Compound, Space group, Case, Functional, Remark, Result, lab value
orthorhombic Zr₂LaNaO₆, Amm2, -, DFT (PBEsol), -, volume per atom 14 Å³ per atom, -
hexagonal Cu₉Ni, P-6m2, "uniaxial strain ∥ [11-20]: +2%, transverse dimensions constant", MACE-MPA-0 (machine-learned potential), -, E(ε) − E(0) 2.901 meV atom⁻¹; tension-positive uniaxial stress 3.773 GPa, -
rhombohedral TaScP₂Cl₂, R-3m, lattice fixed to that of GdTaP₂Cl₂, DFT (PBE), -, average nearest-neighbor distance 2.610 angstrom; average nearest-neighbor distance at the 8-coordinate Sc site 2.961 angstrom, -
hexagonal vanadium nitride (VN), P6₃/mmc, -, PBE+rVV10L, doubtful: it includes the strain energy of another functional's geometry, heat of formation -1.2 eV per atom, "VN (face centred cubic, Fm-3m): formation enthalpy = -218 kJ/mol"
hexagonal W₅N₆, P6₃/mcm, -, MACE-MPA-0 (machine-learned potential), without LO-TO splitting, ω_max(Γ) 462 cm^-1, -
orthorhombic MoCr₂N₃, Immm, -, DFT (PBE), -, crystal density 7.173 g/cm³; average nearest-neighbor distance 2.066 angstrom; lattice parameter a 2.936 angstrom; b lattice parameter 4.184 angstrom; c 9.121 angstrom; average nearest-neighbor distance at the 6-coordinate Cr site 2.079 angstrom, -
tetragonal HgCdS₂, P-4m2, -, DFT (r2SCAN), -, heat of formation -0.5 eV per atom, -
trigonal MgI₂O₆, P3, +1.6% (0001) biaxial strain, PET-OMAD-S+D3(BJ) (machine-learned potential), doubtful: it relaxed to a cell whose proportions differ from the given one's by over 8%, E(ε) − E(0) 2.486 meV atom⁻¹; mean in-plane stress σ∥ (positive = tensile) 2.094 GPa, -
tetragonal LaOCl, P4/nmm, +3% biaxial strain in the (001) plane, DFT (PBE), -, lattice parameter a 4.253 angstrom; c 6.744 angstrom; crystal density 5.182 g/cm³; average nearest-neighbor distance 2.643 angstrom; shortest center-to-vertex distance in the O coordination polyhedron 2.419 angstrom; maximum first-shell bond length around oxygen 2.419 angstrom, "unstrained LaOCl (P4/nmm): a = 4.117, c = 6.881 Å; unstrained LaOCl (P4/nmm): density = 5.41 g/cm³"
orthorhombic TiCO₄, Cmmm, -, SevenNet-0 (machine-learned potential), -, minimum optical phonon frequency ω_min at the Γ point (imaginary modes negative) -1072 cm^-1, -
cubic CoTi, Pm-3m, -3% (001) biaxial strain, DFT (PBEsol), not the ground state; doubtful, E(ε) − E(0) 8.586 meV atom⁻¹, -
HoOs2Ge2, I4/mmm, -, DFT (PBEsol), -, magnetic moment per atom 0.7 μB/atom, -
hexagonal MoSeTe, P6₃mc, -, HSE06@PBE, -, calculated Eg 0.9 eV, -
tetragonal NbSi₄C₅, I-4m2, "ε_[001] = -0.5%, uniaxial", BLYP, -, DOS within ~0.2 eV of EF 0.333 states/eV per atom, -
rhombohedral ZnCdSeTe, R3m, -, DFT (PBEsol), -, minimum optical phonon frequency ω_min at the Γ point (imaginary modes negative) 38.03 cm^-1, -
rhombohedral TaNb₂Hf₂C₅, R3m, -, DFT (PBEsol), -, DOS within ~0.2 eV of EF 0.295 states/eV per atom, -